First-principles data

Within r2SCAN meta-GGA, ZrTiNbN3 (space group Imm2) ((001) plane strained biaxially by -0.8%) is found to have a mean density of states in a window of roughly ±0.2 eV centred on EF of 0.379 states/eV per atom.
Zn2SnGeO6 (space group C2/m) (-2% uniaxial strain along [001]) was studied in DFT (PBEsol), where its V/N equals 11 Å^3/atom.
When unstrained Li3N (P6/mmm) is measured, the volume is 11.36 Å³/atom (diffraction). lithium nitride (Li3N) (space group P6/mmm) ((0001) plane strained biaxially by -0.5%) was studied in AM05, where its V/N equals 11 Å^3/atom.
Experimentally, unstrained LiNbO3 (R3c) has a density of 4.64 g/cm³ (298 K). Experimentally, unstrained LiNbO3 (hexagonal, R3c) has a = 5.15, c = 13.86 Å (single crystal). rhombohedral lithium niobate (space group R3c) ((10-10) plane strained biaxially by +0.8%) was studied in DFT (PBEsol), where its c equals 13.93 angstrom, its density equals 4.623 g/cm3, its mean NN distance equals 1.917 angstrom, its distance from oxygen to the closest atom in its first coordination shell equals 1.878 angstrom, its maximum distance from O to its first-shell neighbors equals 2.262 angstrom and its out-of-plane strain normal to (10-10) equals -0.518 %.